First-principles data

rev-vdW-DF2 predicts that CsNa3O2 (R-3m) has a volume of 18.7 Å³/atom.

PBE predicts that TiAuSn (F-43m) has a volume of 21.7 Å³/atom.

r2SCAN gives Na4SiO4 (Cmcm) a volume of 12.7 Å³/atom. As measured, Na4SiO4 (P-1) has a volume of 12.71 Å³/atom (diffraction).

r2SCAN predicts that FeCo3Ga (R3m) has a volume of 11.6 Å³/atom.

r2SCAN predicts that Ca3Rh2Be2Si4 (Immm) has a volume of 17.7 Å³/atom.

r2SCAN gives TiFeBe4 (P-3m1) a volume of 9.8 Å³/atom.

r2SCAN gives KH2I2 (P-4m2) a volume of 28.9 Å³/atom.

r2SCAN predicts that K2Co2Sb2Cl (I4/mmm) has a volume of 24.6 Å³/atom.

r2SCAN predicts that Fe2OsAs6 (Pnnm) has a volume of 15.8 Å³/atom.

r2SCAN gives ScCrS3 (R3c) a volume of 19.1 Å³/atom.

PBE gives Sb2O3 (I2_13) a volume of 41.4 Å³/atom. Experiment gives Sb2O3 (Fd-3m) a volume of 17.17 Å³/atom (diffraction).

r²SCAN+rVV10 predicts that ThCr2Si2-type BaPd2As2 has a volume of 20.9 Å³/atom.

PBE gives LaMgB8 (Pmmm) a volume of 10.3 Å³/atom.

r2SCAN gives RbScOsO6 (P312) a volume of 16.9 Å³/atom.

PBEsol gives TiCo2Be (Fm-3m) a volume of 10.5 Å³/atom.

HSEsol gives MgTe2O5 (P4_2/nbc) a volume of 14.4 Å³/atom. In the lab, MgTe2O5 (Pbcn) shows a volume of 14.44 Å³/atom (295 K, diffraction).

PBE gives B2 ScPt (Pm-3m) a volume of 18.0 Å³/atom. As measured, it has a volume of 17.48 Å³/atom (diffraction).

r2SCAN predicts that Mg2TiO4 (R-3) has a volume of 13.9 Å³/atom.

r2SCAN predicts that YbNiBeSi2 (I-4m2) has a volume of 14.3 Å³/atom.

r²SCANh gives perovskite CaPbO3 a volume of 13.5 Å³/atom.

r²SCAN+rVV10 predicts that BaPbF6 (R-3) has a volume of 14.6 Å³/atom. Experimentally, BaPbF6 (R-3m) has a volume of 15.08 Å³/atom (diffraction).

r²SCAN+rVV10 gives (C4H4N2)(C2Br4) (P2_1/c) a volume of 15.6 Å³/atom.

r2SCAN predicts that Hf3Ta3Rh8B6 (Pm-3m) (nonmagnetic calculation) has a volume of 15.3 Å³/atom.

r²SCAN+rVV10 gives CuAu-ordered CuInS2 a volume of 20.9 Å³/atom. Experiment gives CuInS2 (I-42d) a volume of 21.20 Å³/atom (diffraction).

r2SCAN gives CsKRh2Te4 (R-3m) a volume of 29.6 Å³/atom.

HSE06+D3 predicts that Ni(NH3)2Cl2 (Cm) has a volume of 10.8 Å³/atom.

r2SCAN predicts that MgBe2H6 (C2/c) has a volume of 8.7 Å³/atom.

r²SCAN+rVV10 predicts that Na2AgSb (Cmcm) has a volume of 25.7 Å³/atom. When it is measured, the volume is 26.50 Å³/atom (diffraction).

r2SCAN gives W2Re4C3 (Pbcn) a volume of 12.0 Å³/atom.

r²SCAN+U predicts that LiFeMo2O8 (C2/m) has a volume of 13.1 Å³/atom. Experimentally, LiFeMo2O8 (P-1) has a volume of 13.14 Å³/atom (173 K, diffraction).

r2SCAN predicts that KTa(AsO4)2 (R-3) has a volume of 16.0 Å³/atom.

r2SCAN predicts that 12R-Ba4Mn3NbO12 has a volume of 13.3 Å³/atom.